First-principles data

Sr3Pt4Ge2 (strontium platinum germanide) (C2/m) was studied in PBEsol, where its bulk modulus equals 70 GPa.
The (100) surface of In5P3Sb2 (C2) (4.8 Å film) was studied in r2SCAN+D3(BJ) (remark: doubtful: it includes the strain energy of another functional's geometry), where its surface energy equals 0.96 J/m².
Within HSE06+D3(BJ), a N-for-S substitution (site 2 of 3) in Zr2TiS6 (zirconium titanium sulfide) (P-3m1) (1 out of 24) (remark: doubtful) is found to have a net spin moment of the cell of 0.500 μB and a largest spin moment on one atom of 0.141 μB.
Within HISS+SOC, the (010) surface of Rb2AgNbS4 (Fddd) (10.1 Å film) is found to have an ionization energy of 5.79 eV.
A N-for-S substitution (next to 3 Cd) in PbCd3S4 (lead cadmium sulfide) (Cm) (1 out of 16) was studied in PBEsol (remark: doubtful), where its calculated widest gap near the Fermi level equals 0.642 eV.
A C-for-N substitution in Y3NO3 (R-3m) (1 out of 4) was studied in LDA, where its net spin moment of the cell equals 0.999 μB and its largest spin moment on one atom equals 0.309 μB.
A neutral In monovacancy (site 5 of 5) in In5GaAs3Sb3 (P3m1) (36-atom supercell, referenced to the pure elements) was studied in SevenNet-l3i5 (machine-learned potential), where its formation energy equals 1.84 eV.
Within PBEsol, a (010) slab of BaMg2S3 (barium magnesium sulfide) (Immm) (film thickness 7.7 Å) is found to have a surface energy of 0.51 J/m².
Ge substituting for Si in Pd5SnSi (P4/mmm) (1 in 4) was studied in r2SCAN-L, where its density of states within about 0.4 eV of the Fermi level equals 0.213 states/eV per atom.
In experiments on As2SSe2 (amorphous), the optical gap is 1.62 eV (298 K, photon energy where absorption coefficient is about 8 cm-1, optical transmission). Within optB88-vdW, As2SSe2 (C2/m) is found to have a calculated widest gap near the Fermi level of 0.617 eV and a calculated gap between filled and empty levels of 0.617 eV.
Within LDA, intermetallic LaMn12 (I4/mmm) is found to have a density of states within about 0.4 eV of the Fermi level of 1.831 states/eV per atom, a spin polarisation near the Fermi level of 20.58 % and a largest spin moment on one atom of 1.251 μB.
Within r2SCAN+D4, CuF3 (copper fluoride) (C2/m) is found to have a largest spin moment on one atom of 1.204 μB.
Li3NbO4 (lithium niobium oxide) (Pmn2_1) was studied in PBEsol, where its bulk modulus equals 56 GPa.
AlInO3 (aluminum indium oxide) (C2/m) was studied in r2SCAN (remark: doubtful), where its hole mass (harmonic mean over directions) equals 3.600 m_e.
Within PBEsol, a (0001) slab of Sr3IrN3 (strontium iridium nitride) (P6_3/m) (film thickness 5.2 Å) is found to have a density of states within about 0.2 eV of the Fermi level of 1.006 states/eV per atom.
In experiments on LaNbO4 (monoclinic fergusonite, C2/c), the band gap is 4.35 eV (powder, UV-vis diffuse reflectance). t-LaNbO4 was studied in HSE12s, where its calculated band gap equals 6.15 eV.